r²SCAN+rVV10 run on NpKRb2Se4 (space group P2/m) finished: mean atomic volume = 33.2 A^3/atom
r2SCAN run on YbThP2O8 (space group C2) finished: mean atomic volume = 13.0 A^3/atom
r2SCAN run on Au3Cu2 (space group I4/mmm) finished: mean atomic volume = 15.2 A^3/atom
r2SCAN run on Mg15Y (space group P-6m2) finished: mean atomic volume = 23.5 A^3/atom
r²SCAN+rVV10 run on NpPa2Na3Te6 (space group C2/m) finished: mean atomic volume = 31.7 A^3/atom
r2SCAN run on GaVFe2 (space group P4/mmm) finished: mean atomic volume = 12.1 A^3/atom
r2SCAN run on Zn5Sr (space group Pnma) finished: mean atomic volume = 18.7 A^3/atom; vs experiment: volume = 19.59 Å³/atom (diffraction)
r2SCAN run on SnAlGa5 (space group P4/mmm) finished: mean atomic volume = 19.8 A^3/atom
r²SCAN+rVV10 run on Bi4AuPt2 (space group Fd-3m) finished: mean atomic volume = 27.7 A^3/atom
r²SCAN+rVV10 run on PaCu2Tl3S6 (space group C2/m) finished: mean atomic volume = 23.6 A^3/atom
r²SCAN+rVV10 run on Ag2AuBr6 (space group P21/c) finished: mean atomic volume = 27.9 A^3/atom
r²SCAN+U run on Fe3O4F2 (space group C2/m) finished: mean atomic volume = 10.6 A^3/atom
r2SCAN run on Al2Ni8Mn (space group C2/m) finished: mean atomic volume = 11.2 A^3/atom
r²SCAN+rVV10 run on C16H17NO2S (space group P-1) finished: mean atomic volume = 9.0 A^3/atom
r2SCAN run on MgGaF5 (space group Immm) finished: mean atomic volume = 12.3 A^3/atom
r2SCAN run on Yb2CdB2O6 (space group C2/m) finished: mean atomic volume = 11.5 A^3/atom